Calculated properties

magnesium cadmium mercury telluride MgCdHg2Te4 in Pmm2, +1.5% uniaxial deformation along [001] by LAK => calculated band-gap energy 0.7 eV
hexagonal boron nitride, +1.5% (0001) biaxial strain by GW (G0W0@PBE) => calculated band-gap energy 4.7 eV [experimental value: unstrained BN (hexagonal, P63/mmc): band gap 5.96 eV (quasi-direct)]
ordered Nb0.5Ta0.5Al5 in P312 by PBEsol => calculated band-gap energy 0.0 eV
GaAl2N3 in Immm by r2SCAN => calculated band-gap energy 3.1 eV [experimental value: GaAl2N3 (alloy, P63mc): band gap 4.87 eV (film, optical transmittance and reflectance)]
intermetallic Hf3Nb4 in Fmm2, -1% uniaxial deformation along [010] by PBE => calculated band-gap energy 0.0 eV
zinc gallium aluminum oxide ZnGaAlO4 in Imma, +1% (001) biaxial strain by HSE06@PBE => calculated band-gap energy 5.0 eV
iridium cobalt nickel silicide Ir2CoNiSi4 in Pm by RPBE => calculated band-gap energy 0.0 eV
GaInPAs in R3m, +1% (0001) biaxial strain by HSE06@PBE => calculated band-gap energy 0.5 eV
Mo3Re in P4/mmm by r2SCAN => calculated band-gap energy 0.0 eV [experimental value: Mo3Re (A15, Pm-3n): band gap 0 eV (a metal, no gap)]
SnS2 in Fd-3m by HSE06 => calculated band-gap energy 1.9 eV [experimental value: SnS2 (P-3m1): band gap 2.28 eV (single crystal, p-type, halogen-free vapor transport, 5% excess sulfur)]
SiSSe in P3m1 by PBE0@PBE => calculated band-gap energy 2.0 eV
Li2CdSiO4 in C2221, +1% uniaxial strain along [001] by HSE06@PBE => calculated band-gap energy 4.4 eV